{"compound": "MoW2Te6", "space_group": "Cm", "method": "r2SCAN+rVV10", "bulk modulus B [GPa]": 39}
{"compound": "Sc30MnGdTe16S32", "space_group": "Pmm2", "method": "r2SCAN+rVV10", "bulk modulus B [GPa]": 55}
{"compound": "TaSe2", "space_group": "C2/m", "method": "r2SCAN+D4", "bulk modulus B [GPa]": 39, "experiment": "TaSe2 (phase not stated): bulk modulus = 44 GPa"}
{"compound": "Os3YNaSi3", "space_group": "P4/nmm", "method": "r²SCAN", "bulk modulus B [GPa]": 109}
{"compound": "Pb2Ti4C3", "space_group": "R-3m", "method": "r²SCAN", "bulk modulus B [GPa]": 88}
{"compound": "TiZnCa2O5", "space_group": "Pnma", "method": "r2SCAN+rVV10", "bulk modulus B [GPa]": 149}
{"compound": "Mn4Ni5Al3", "space_group": "P3m1", "method": "r²SCAN", "bulk modulus B [GPa]": 142}
{"compound": "MoCuCsTe4", "space_group": "I-4", "method": "r2SCAN+rVV10", "bulk modulus B [GPa]": 20}
{"compound": "VNaN2", "space_group": "R3", "method": "r²SCAN", "bulk modulus B [GPa]": 49}
{"compound": "Mg12Zn3ReTe16", "space_group": "I-43m", "method": "r2SCAN+rVV10", "bulk modulus B [GPa]": 41}
{"compound": "MnNi5O6", "space_group": "C2/m", "method": "r2SCAN+U", "bulk modulus B [GPa]": 202}
{"compound": "Cs2K2Ge3Ta2SiO15", "space_group": "P1", "method": "r²SCAN", "bulk modulus B [GPa]": 50}
{"compound": "CaZrO3", "space_group": "R-3", "method": "r²SCAN", "bulk modulus B [GPa]": 138, "experiment": "CaZrO3 (Pnma): bulk modulus = 154 GPa (high-pressure diffraction)"}
{"compound": "VHg10Tl3K6S20", "space_group": "C2", "method": "r2SCAN+rVV10", "bulk modulus B [GPa]": 24}
{"compound": "ThPa3NbV4Si3O28", "space_group": "P1", "method": "r2SCAN+U", "bulk modulus B [GPa]": 68}
{"compound": "La5RhTe4", "space_group": "C2/m", "method": "r2SCAN+rVV10", "bulk modulus B [GPa]": 55}